DFT results

black phosphorus (P) (+3% shear strain between [100] and [001]) was studied in HSE06+D3(BJ), where its calculated E_g equals 0.0 eV. Experimentally, unstrained P (orthorhombic layered black phosphorus, Cmce) has a band gap of 0.3 eV (electrical measurements).
ZrO2 (P42/nmc) (-2% biaxial strain in the (100) plane) was studied in HSE06, where its calculated E_g equals 5.6 eV. As measured, unstrained ZrO2 (tetragonal, P42/nmc) has a band gap of 5.8 eV.
LaN (P63/mmc) was studied in r2SCAN0, where its calculated E_g equals 2.1 eV.
Within GLLB-SC, CsPbI3 (R-3c) is found to have a calculated E_g of 2.9 eV.
LiIn2NbO6 (R3) was studied in HSE06, where its calculated E_g equals 4.5 eV.
Bi2In2S3O3 (P1) was studied in GW (G0W0 from r2SCAN), where its calculated E_g equals 2.1 eV.
Within r2SCAN+SOC, Mg2Cd4Se5Te (P3m1) is found to have a calculated E_g of 0.5 eV.
Within PBEsol, ScTiCuGa (P4mm) is found to have a calculated E_g of 0.0 eV.
Ga4NP2As (Amm2) was studied in r2SCAN, where its calculated E_g equals 0.0 eV.
Within PBEsol, RbLiSnCl6 (P312) (at 2 GPa) is found to have a calculated E_g of 3.0 eV.
YPt2Ag3 (Imm2) was studied in HISS, where its calculated E_g equals 0.0 eV.
Within HSE06, Cu3Al5 (P-6m2) is found to have a calculated E_g of 0.0 eV.
cinnabar-type HgSe (P3221) (-1.5% biaxial strain in the (11-20) plane) was studied in r2SCAN+D3(BJ)-ATM, where its calculated E_g equals 1.1 eV. When unstrained HgSe (F-43m) is measured, the band gap is 0.0 eV (zero-gap material).
CaHfNbIr2 (I-4m2) was studied in HSE06, where its calculated E_g equals 0.0 eV.
Within HSE06, Pb4STe3 (C2/m) is found to have a calculated E_g of 1.1 eV.
Within r2SCAN, Ti2CuPb (P4/mmm) is found to have a calculated E_g of 0.0 eV.